{"compound": "FeGe2NaO6 pyroxene", "system": "(001)-oriented surface, 10.5 Å film", "method": "HISS", "remark": "not the ground state", "max. atomic spin moment ms [μ_B]": 4.163}
{"compound": "trigonal Cl6GeKV", "space_group": "P312", "system": "(11-20)-oriented surface, 6.5 Å film", "method": "LDA", "max. atomic spin moment ms [μ_B]": 1.741}
{"compound": "RbCuF3 (rubidium copper fluoride)", "system": "film, in (100) orientation,, about 12 Å thick, with H for the outermost F", "method": "HSE06", "max. atomic spin moment ms [μ_B]": 0.835}
{"compound": "trigonal CsFeO8S2", "space_group": "P-3", "method": "LDA", "remark": "not the ground state", "max. atomic spin moment ms [μ_B]": 4.147}
{"compound": "thortveitite-type As2Co2O7", "system": "(110)-oriented surface, 9.9 Å film", "method": "HLE16", "max. atomic spin moment ms [μ_B]": 2.601}
{"compound": "triclinic As2CuFe2H2O10", "space_group": "P-1", "method": "WC", "remark": "not the ground state; doubtful", "max. atomic spin moment ms [μ_B]": 4.026}
{"compound": "orthorhombic TiVO4 (titanium vanadium oxide)", "space_group": "Pmc21", "method": "r2SCAN", "max. atomic spin moment ms [μ_B]": 1.025}
{"compound": "cubic double perovskite Ba2HoO6Ta", "method": "r2SCAN", "max. atomic spin moment ms [μ_B]": 3.881}
{"compound": "trigonal LaO6RuSb", "space_group": "P312", "method": "HSE06", "max. atomic spin moment ms [μ_B]": 1.353, "orientationally averaged effective hole mass (harmonic average) [m0]": 2.745}
{"compound": "V4AlSe8", "space_group": "F-43m", "system": "(001) surface, 5.0 Å film", "method": "HSE06", "remark": "doubtful: the cells may be in different spin or electronic states, so their differences needn't come from the stated change", "max. atomic spin moment ms [μ_B]": 1.911}
{"compound": "L12 FePd3", "space_group": "Pm-3m", "method": "MGGAC", "max. atomic spin moment ms [μ_B]": 3.528, "experiment": "ordered moment = 2.73 μB (AuCu3 type, for Fe, literature value, atomic order possibly incomplete)"}
{"compound": "monoclinic C2N2NiS2", "space_group": "C2/m", "method": "PBEsol+SOC", "max. atomic spin moment ms [μ_B]": 1.289, "maximum on-site orbital magnetic moment (absolute value) [μ_B]": 0.102, "experiment": "ordered moment = 1.75 μB (for Ni, 1.5 K, neutron powder diffraction)"}
{"compound": "MnPd2Ga", "system": "(100) film, about 8 Å thick ({110} on the underlying tetragonal axes), with Al for the outermost Ga", "method": "HSE06", "max. atomic spin moment ms [μ_B]": 4.599}
{"compound": "BaCrS3", "space_group": "P63/mmc", "system": "Yb substituting for Ba, 25% Yb", "method": "PBEsol", "max. atomic spin moment ms [μ_B]": 1.671}
{"compound": "monoclinic Cu2NiO5Si", "space_group": "C2/m", "method": "HSE06", "max. atomic spin moment ms [μ_B]": 1.735}
{"compound": "monoclinic HfZrMoO6 (hafnium zirconium molybdenum oxide)", "space_group": "Cm", "method": "HSE06", "max. atomic spin moment ms [μ_B]": 1.784}
{"compound": "tetragonal Br2Cl4Rb2Ru", "space_group": "I4/mmm", "system": "(100)-oriented surface, 10.7 Å film", "method": "HSE06", "max. atomic spin moment ms [μ_B]": 1.569}
{"compound": "Ce4Pd8CuPtGa6", "space_group": "I-42m", "method": "PBEsol", "max. atomic spin moment ms [μ_B]": 0.505, "mixing energy relative to Ce2Pd4CuGa3 and Ce2Pd4PtGa3 in the P-4m2 structure [meV atom⁻¹]": -1.202}
{"compound": "trigonal ZrNb2MoS8 (zirconium niobium molybdenum sulfide)", "space_group": "P3m1", "system": "neutral antisite Mo on the Nb sublattice (site 2 of 2), 36-atom cell", "method": "HISS", "max. atomic spin moment ms [μ_B]": 0.652}
{"compound": "monoclinic FFeO3Se", "space_group": "P21/c", "method": "r2SCAN+rVV10", "remark": "not the ground state", "max. atomic spin moment ms [μ_B]": 4.061}
{"compound": "monoclinic MgMoF6 (magnesium molybdenum fluoride)", "space_group": "C2/m", "system": "2D sheet, 2 layers", "method": "r2SCAN+D3(BJ)", "max. atomic spin moment ms [μ_B]": 1.263}
{"compound": "2H-WS2", "space_group": "P63/mmc", "system": "Co substituting for W, 1 in 8", "method": "HSE06+D3(BJ)", "max. atomic spin moment ms [μ_B]": 2.118}
{"compound": "BiInSb2Te6", "system": "As-for-Te substitution (next to 1 In and 2 Sb) in a sheet, 1 in 12", "method": "r2SCAN", "max. atomic spin moment ms [μ_B]": 0.142}
{"compound": "HoPO4", "space_group": "I41/amd", "method": "HSE06", "max. atomic spin moment ms [μ_B]": 3.965}